Computed values

With RS-DDH, we obtain for a neutral Na vacancy defect (VNa) in Na2AgCl3 (I4/mmm, No. 139) (30-atom supercell) (remark: doubtful: a hybrid seldom loses a moment, so this one has probably kept a false state from its start) a calculated largest spacing between adjacent energy levels near the Fermi level of 4.162 eV, a calculated E_LUMO − E_HOMO of 0.000 eV, a total magnetic moment per cell of 0.002 μB and a largest atomic spin magnetic moment of 0.000 μB.
Calculations on Se-site Bi (BiSe) in a sheet of Th2S2SeH2 (substituted fraction x = 1/4) with rMS-RPBEl yield a calculated largest spacing between adjacent energy levels near the Fermi level of 2.299 eV.
Calculations on LiLa2FeO6 (R-3, No. 148) with r2SCANh (remark: not the ground state) yield a calculated largest spacing between adjacent energy levels near the Fermi level of 2.169 eV, a calculated E_LUMO − E_HOMO of 2.169 eV and a largest atomic spin magnetic moment of 2.709 μB.
With r2SCANh, we obtain for mcbirneyite (Cu3V2O8) a calculated largest spacing between adjacent energy levels near the Fermi level of 2.130 eV, a calculated E_LUMO − E_HOMO of 2.130 eV and a largest atomic spin magnetic moment of 0.744 μB. In the lab, it shows a band gap of 2.18 eV (powder, diffuse reflectance).
Calculations on PbSb2O6-type MnSb2O6 with PBE0-1/3 yield a calculated largest spacing between adjacent energy levels near the Fermi level of 4.125 eV, a calculated E_LUMO − E_HOMO of 4.125 eV and a largest atomic spin magnetic moment of 4.556 μB. When MnSb2O6 (P321) is measured, the band gap is 1.78 eV (nanostructure, photoacoustic spectroscopy) and the ordered moment is 4.12 μB (for Mn, 6 K, neutron powder diffraction).
With HSE06, we obtain for In-site Ga (GaIn) (site 3 of 5) in In5Al2P7 (P1, No. 1) (substituted fraction x = 1/10) a calculated largest spacing between adjacent energy levels near the Fermi level of 2.139 eV and a calculated E_LUMO − E_HOMO of 2.139 eV.
With PBEsol0, we obtain for wurtzite CdTe (P6_3mc, No. 186) a calculated largest spacing between adjacent energy levels near the Fermi level of 2.172 eV and a calculated E_LUMO − E_HOMO of 2.172 eV. As measured, CdTe (P63mc) has a band gap of 1.47 eV (film, UV-Vis absorption).
Calculations on O-site N (NO) (site 4 of 4) in YScTa2O8 (C2, No. 5) (substituted fraction x = 1/16) with r²SCAN yield a calculated largest spacing between adjacent energy levels near the Fermi level of 2.243 eV and a calculated E_LUMO − E_HOMO of 1.296 eV.
With r2SCAN+rVV10, we obtain for the neutral F interstitial (F(i)) in HPbOI (C2/m, No. 12) (32-atom supercell) (remark: doubtful: the cell, or its vacuum, may be too small for this result) a calculated largest spacing between adjacent energy levels near the Fermi level of 1.501 eV.
Calculations on Cu-site W (WCu) (site 1 of 2) in BaCu3O4 (Cmmm, No. 65) (substituted fraction x = 1/12) with HSE06 (remark: doubtful) yield a calculated largest spacing between adjacent energy levels near the Fermi level of 0.716 eV, a calculated E_LUMO − E_HOMO of 0.716 eV, a total magnetic moment per cell of 3 μB and a largest atomic spin magnetic moment of 0.647 μB.
With HSE06, we obtain for a neutral Sb vacancy defect (VSb) (next to 2 Al and 2 In) in ordered In0.6Al0.4Sb (I-4m2, No. 119) (30-atom supercell) (remark: doubtful: the run may have ended in a false, metastable or unconverged electronic or spin state) a calculated largest spacing between adjacent energy levels near the Fermi level of 0.254 eV, a calculated E_LUMO − E_HOMO of 0.000 eV, a total magnetic moment per cell of 0.000 μB and a largest atomic spin magnetic moment of 0.000 μB.
Calculations on Ga substituting for Mg in MgCN2 (R-3m) (6.25% Ga) with HSE06 yield a calculated largest spacing between adjacent energy levels near the Fermi level of 2.879 eV, a calculated E_LUMO − E_HOMO of 0.862 eV, a total magnetic moment per cell of 1 μB and a largest atomic spin magnetic moment of 0.391 μB.